Calculated properties

RuLiF6 (space group R-3) was studied in r2SCAN meta-GGA, where its lowest optical phonon at the zone centre (negative if imaginary) equals 102.6 cm⁻¹. NbAlCa2O6 (space group I4/m) was studied in optPBE-vdW, where its lowest optical phonon at the zone centre (negative if imaginary) equals -102.1 cm⁻¹. TiRaO3 (space group Pm-3m) was studied in r2SCAN+D3(BJ)-ATM, where its lowest optical phonon at the zone centre (negative if imaginary) equals -293.0 cm⁻¹, its mean electronic relative permittivity equals 6.214, its long-wavelength refractive index (mean over directions) equals 2.493 and its birefringence (extraordinary less ordinary index) equals 0.000. zinc-blende beryllium monoxide (ε_biax = -3% in the (001) plane) was studied in r2SCAN meta-GGA, where its lowest optical phonon at the zone centre (negative if imaginary) equals 737.4 cm⁻¹, its mean lattice thermal conductivity at 300 K equals 499.3 W/(m K), its lattice thermal conductivity across the c axis at 300 K equals 505.2 W/(m K), its lattice thermal conductivity along the c axis at 300 K equals 487.5 W/(m K) and its mean lattice thermal conductivity at 300 K with a single isotope of each element equals 513.2 W/(m K). In the lab, unstrained BeO (P63mc) shows a thermal conductivity of 2.5 W/(cm K), or 250 W/(m K) (approximate). In the lab, unstrained BeO (bromellite, P63mc) shows a thermal conductivity of 370 W/(m K) (in the basal plane). In the lab, unstrained BeO (wurtzite, P63mc) shows a thermal conductivity of 260 W/(m K). Within rVV10, SeTe2 (space group P1) (ε_biax = -1% in the (001) plane) is found to have a lowest optical phonon at the zone centre (negative if imaginary) of 46.63 cm⁻¹. SnSTe (space group I212121) (-1% uniaxial strain along [100]) was studied in SevenNet-l3i5+D3(BJ) (machine-learned potential) (remark: doubtful: it relaxed to a cell whose proportions differ from the given one's by over 8%), where its lowest optical phonon at the zone centre (negative if imaginary) equals 18.34 cm⁻¹. Within PET-OMAD-S (machine-learned potential), Al3GaAs3Sb (space group R3m) is found to have a lowest optical phonon at the zone centre (negative if imaginary) of 71.09 cm⁻¹, a mean lattice thermal conductivity at 300 K of 30.82 W/(m K), a lattice thermal conductivity across the c axis at 300 K of 29.34 W/(m K), a lattice thermal conductivity along the c axis at 300 K of 33.77 W/(m K) and a mean lattice thermal conductivity at 300 K with a single isotope of each element of 31.18 W/(m K). Within r2SCAN meta-GGA, BiSF (space group P6_3mc) is found to have a lowest optical phonon at the zone centre (negative if imaginary) of 28.12 cm⁻¹, a mean electronic relative permittivity of 6.570, a long-wavelength refractive index (mean over directions) of 2.563 and a birefringence (extraordinary less ordinary index) of -0.079. Within DFT (PBEsol), SnAu2Sc (space group P4/mmm) is found to have a lowest optical phonon at the zone centre (negative if imaginary) of 39.83 cm⁻¹, a resistivity from phonons at 300 K (in the basal plane) of 25.76 μΩ cm, a resistivity from phonons at 300 K (along c) of 11.04 μΩ cm, an electron-phonon coupling constant λ of 0.553 and an electrons' mean free path at 300 K of 5.474 nm. PtRhIrNb (space group Pmmm) was studied in MACE-MPA-0 (machine-learned potential), where its lowest optical phonon at the zone centre (negative if imaginary) equals 117.0 cm⁻¹. ω-columbium (space group P6/mmm) (+3% [1-100] uniaxial strain, lateral dimensions fixed) was studied in r2SCAN meta-GGA, where its lowest optical phonon at the zone centre (negative if imaginary) equals -155.9 cm⁻¹. Within PET-OMat-S (machine-learned potential), SnAg4Pt (space group C2/m) is found to have a lowest optical phonon at the zone centre (negative if imaginary) of 56.80 cm⁻¹. Within r2SCAN meta-GGA, SnMoW (space group I4/mmm) is found to have a lowest optical phonon at the zone centre (negative if imaginary) of 66.03 cm⁻¹. Within r2SCAN meta-GGA, zinc germanium diarsenide (ZnGeAs2) (space group P-4m2) is found to have a lowest optical phonon at the zone centre (negative if imaginary) of 74.18 cm⁻¹, a mean lattice thermal conductivity at 300 K of 25.58 W/(m K), a lattice thermal conductivity across the c axis at 300 K of 27.01 W/(m K), a lattice thermal conductivity along the c axis at 300 K of 22.71 W/(m K) and a mean lattice thermal conductivity at 300 K with a single isotope of each element of 26.70 W/(m K). Experiment gives ZnGeAs2 (I-42d) a thermal conductivity of 0.11 W/(cm K) (300 K), a thermal conductivity of 11 W/(m K) (300 K) and a thermal conductivity of 11.3 W/(m K) (298 K). Mg2AgZn3 (space group R-3m) was studied in DFT (PBEsol), where its lowest optical phonon at the zone centre (negative if imaginary) equals 64.48 cm⁻¹. Within HSE06 hybrid DFT, Au2ScHgSi2 (space group P-6m2) (ε_biax = +1.5% in the (0001) plane) is found to have a lowest optical phonon at the zone centre (negative if imaginary) of 60.92 cm⁻¹. Within r2SCAN meta-GGA, BePbZn2S4 (space group I-42m) (on the lattice of BeHgZn2S4) is found to have a lowest optical phonon at the zone centre (negative if imaginary) of 21.71 cm⁻¹. Mg7ZnSn4 (space group P-43m) was studied in HSE06 hybrid DFT, where its lowest optical phonon at the zone centre (negative if imaginary) equals 46.01 cm⁻¹. Within r2SCAN meta-GGA, Ga4CaBaO8 (space group Imm2) (under an applied pressure of 20 GPa) is found to have a lowest optical phonon at the zone centre (negative if imaginary) of 105.2 cm⁻¹, a mean electronic relative permittivity of 3.439 and a long-wavelength refractive index (mean over directions) of 1.855. Within DFT (PBEsol), Al3Ru4Ta (space group Pmmm) is found to have a lowest optical phonon at the zone centre (negative if imaginary) of 98.78 cm⁻¹, an electron-phonon coupling constant λ of 0.279 and an electrons' mean free path at 300 K of 9.279 nm. Within r2SCAN meta-GGA, GaCu2Rh (space group P4/mmm) (uniaxial strain ε = +2% along [110]) is found to have a lowest optical phonon at the zone centre (negative if imaginary) of 143.7 cm⁻¹. BiCaS3 (space group C2/m) (constrained to the CaBiSe3 lattice) was studied in r2SCAN meta-GGA, where its lowest optical phonon at the zone centre (negative if imaginary) equals -68.75 cm⁻¹. Within PET-OMat-S (machine-learned potential), Co4Ti3Ni (space group Im-3m) is found to have a lowest optical phonon at the zone centre (negative if imaginary) of -72.09 cm⁻¹. PtIn2 (space group Fm-3m) (+0.75% uniaxial strain along [110]) was studied in HSE06 hybrid DFT, where its lowest optical phonon at the zone centre (negative if imaginary) equals 133.8 cm⁻¹.